We ran MACE-MPA-0 (machine-learned potential) on Ba$_2$Bi$_2$Zn (space group Ibam, no. 72) (under biaxial strain of -3% in the (010) plane) and found that its volume is 36.9 Å³/atom. Experiment gives unstrained Ba2Bi2Zn (Ibam) a volume of 36.96 Å³/atom (200 K, diffraction).
We ran GGA-PBEsol on CdCs$_2$O$_3$Zn (space group Pc, no. 7) and found that its energy of formation is -1.20 eV/atom.
We ran GGA-PBEsol on ordered CaTe$_{0.5}$Se$_{0.5}$ (space group P4mm, no. 99) (P4mm ordering, 50% unlike pairs) and found that its energy of formation is -1.81 eV/atom.
We ran rSCAN on rhombohedral double perovskite Ba$_2$IrLaO$_6$ (under biaxial strain of -1.2% in the (0001) plane) and found that its density of states within about 0.2 eV of the Fermi level is 0.356 states/eV per atom, its spin polarisation near the Fermi level is -100 % and its largest spin moment on one atom is 1.199 μB.
When ordered Ga$_{0.75}$Al$_{0.25}$P (space group P-4m2, no. 115) (cell parameters taken from Ga$_3$AlAs$_4$) is calculated with GGA-PBE, the mean distance to the nearest neighbour is 2.485 Å and the mean distance from the P site to its 4 nearest neighbours is 2.487 Å.
When a two-dimensional structure of Se$_2$SnZn is calculated with GGA-PBEsol (remark: doubtful), the electron affinity is 4.95 eV.
When ordered Rb$_{0.5}$K$_{0.5}$NbO$_3$ (space group Amm2, no. 38) is calculated with GGA-PBE, the energy of formation is -2.58 eV/atom.
When AgGdOSe (space group I4$_1$md, no. 109) is calculated with SevenNet-l3i5 (machine-learned potential), the energy of formation is -1.47 eV/atom.
We ran GGA-PBE on Cd$_6$S$_3$Se$_2$Te (space group P4/mmm, no. 123) (remark: doubtful) and found that its density of states within about 0.4 eV of the Fermi level is 0.158 states/eV per atom.
When ordered Ga$_{0.5}$In$_{0.5}$P (space group C2/m, no. 12) is calculated with PET-OMAD-S (machine-learned potential), the energy of formation is -0.04 eV/atom.
We ran SevenNet-l3i5 (machine-learned potential) on ordered Ta$_{0.5}$Nb$_{0.5}$Cr$_2$ (space group F-43m, no. 216) (under biaxial strain of -2% in the (001) plane) and found that its energy relative to the unstrained cell is 8.069 meV/atom and its mean in-plane stress, positive in tension is -4.713 GPa.
When Co$_2$IrPdSi$_8$ (space group P4/mmm, no. 123) is calculated with MACE-MPA-0 (machine-learned potential), the elastic constant C44 is 56.88 GPa, the Poisson's ratio (Hill average) is 0.392, the longitudinal speed of sound in a polycrystal is 5.837 km/s, the transverse speed of sound in a polycrystal is 2.462 km/s and the elastic Debye temperature is 341.5 K.
When SnSi4Ge5 (space group I-4) is calculated with PET-MAD-S 1.6 (machine-learned potential), the energy of formation is 0.03 eV/atom.
We ran GGA-PBE on O$_3$SnTi (space group Amm2, no. 38) (at 5 gigapascals) and found that its hole mass (harmonic mean over directions) is 0.423 m_e.
When CuMgO2 (space group Amm2) is calculated with MACE-MPA-0 (machine-learned potential), the bulk modulus is 106 GPa.
When ordered Cd$_{0.5}$Hg$_{0.5}$BeS$_2$ (space group P3m1, no. 156) (ε = +1.5% along [0001], all other strain components zero) is calculated with GGA-PBEsol, the calculated band gap is 0.75 eV.
We ran LDA on cadmium indium telluride (space group Fmm2, no. 42) (remark: doubtful: it includes the strain energy of another functional's geometry) and found that its energy relative to the I-4 order is 1.794 meV/atom.
When AsGaInN (space group R3m, no. 160) is calculated with GGA-PBE (remark: doubtful), the mean Fermi velocity is 3.465 10⁵ m/s.
We ran GGA-PBE on PbSSeSn (space group R3m, no. 160) and found that its volume is 27.7 Å³/atom.
We ran r²SCAN on PdSi$_4$Ti (space group Amm2, no. 38) (cell parameters taken from TiNiSi$_4$) and found that its density of states within about 0.2 eV of the Fermi level is 0.516 states/eV per atom.
When Pt (space group Fm-3m) is calculated with GGA-PBE, the volume is 15.6 Å³/atom. When Pt (Fm-3m) is measured, the volume is 15.08 Å³/atom (diffraction).
When SiO2 (space group C2/c) is calculated with rigid-ion Morse (force field) (remark: doubtful: it relaxed to a cell whose proportions differ from the given one's by over 8%), the volume is 13.3 Å³/atom. Measurements on it find a volume of 17.22 Å³/atom (diffraction).
When BaPbZr2O6 (space group P4/mmm) is calculated with SevenNet-l3i5 (machine-learned potential), the energy of formation is -2.80 eV/atom.
We ran GGA-PBEsol on MoN$_2$Ru (space group R-3m, no. 166) (remark: without LO-TO splitting) and found that its top optical phonon is 502 cm-1.